Calculated properties

LiMnPO4 (Pnma), +3% uniaxial strain along [001] by r2SCAN (remark: not the ground state) -> net magnetization 0.71 Bohr magnetons per atom
dicobalt silicide (P6$_3$/mmc, No. 194), at p = 16 GPa by PET-OMAD-S (machine-learned potential) -> average volume per atom 9.7 Å^3/atom [experiment: Co2Si (Pnma) at ambient pressure: volume = 10.89 Å³/atom (diffraction)]
InGaPAs (P3m1), +1.5% uniaxial strain along [0001] by PET-OMAD-S (machine-learned potential) -> lowest ω$_{opt}$(Γ) (< 0 if imaginary) 51.35 1/cm
indium scandium aluminum oxide (In$_2$ScAlO$_4$) (P-3m1, No. 164) by revPBE -> K$_0$ 115 GPa
intermetallic Pt$_3$Cd$_3$Ga$_2$ (Pmm2, No. 25) by PET-OMAD-S (machine-learned potential) -> average volume per atom 16.7 Å^3/atom
hafnium tungsten carbide (Hf$_4$WC$_5$) (R-3m, No. 166), -1% (0001) biaxial strain by PBEsol -> average DOS within approximately ±0.2 eV of the Fermi level 0.194 states/eV per atom, total energy per atom referenced to zero strain 4.086 meV/atom, mean in-plane stress (negative in compression) -5.847 GPa
intermetallic NiPtAgAl (F-43m, No. 216) by revPBE -> average DOS within approximately ±0.2 eV of the Fermi level 0.546 states/eV per atom, average v$_F$ 5.612 10⁵ m/s
WMoS$_2$Se$_2$ (P3m1, No. 156), +1% (0001) biaxial strain by PBE+D3(BJ) -> lattice constant a 3.246 Å, c lattice constant 24.78 Å, density 7.372 g/cm³, average nearest-neighbor distance 2.455 Å, shortest Mo nearest-neighbour distance 2.412 Å, longest Mo–X distance (X = first-shell neighbor) 2.529 Å
intermetallic Ca$_2$HfMnBi$_4$ (P-4m2, No. 115), +1.5% (001) biaxial strain by PBEsol -> average DOS within approximately ±0.2 eV of the Fermi level 0.518 states/eV per atom, degree of spin polarisation around E$_F$ -54.57 %, max. atomic spin moment m$_s$ 3.442 μ_B, total energy per atom referenced to zero strain 3.198 meV/atom, mean in-plane stress (negative in compression) 1.224 GPa
potassium chromium bromide (KCrBr$_3$) (Pm-3m, No. 221) by PBEsol -> net magnetization 0.80 Bohr magnetons per atom
copper gallium aluminum oxide (Cu$_2$GaAlO$_4$) (P-3m1, No. 164) by PBEsol -> elastic modulus C$_{33}$ 538.9 GPa, elastic modulus C$_{44}$ 34.90 GPa
CdTeMoO6, sheet, -3% uniaxial strain in its plane, at right angles to a shortest lattice vector by PBE0@PBE -> conduction band minimum below the vacuum level 3.95 eV
LiPSe$_2$ (C2/m, No. 12) by r2SCAN+D3(BJ) -> G$_{VRH}$ 16.69 GPa, E$_{Hill}$ 40.78 GPa, energy difference ΔE with respect to the Cc phase 30.03 meV/atom, polycrystalline Poisson's ratio ν (Hill average) 0.222, polycrystalline P-wave velocity 3.458 km s⁻¹, polycrystalline shear wave velocity 2.068 km s⁻¹
C11b Cr$_2$Al (I4/mmm, No. 139) by optB88-vdW (remark: doubtful: it includes the strain energy of another functional's geometry) -> heat of formation -0.13 eV atom⁻¹ [experiment: formation enthalpy = -32.7 kJ/mol (C11)]
Mg$_2$Zn$_2$STe$_3$ (Pm, No. 6) by PBEsol -> shortest Mg nearest-neighbour distance 2.492 Å, longest Mg–X distance (X = first-shell neighbor) 2.753 Å
SnSi4C2Ge3 (Cm), -2% uniaxial strain along [001] by optB88-vdW -> calculated E$_g$ 0.00 eV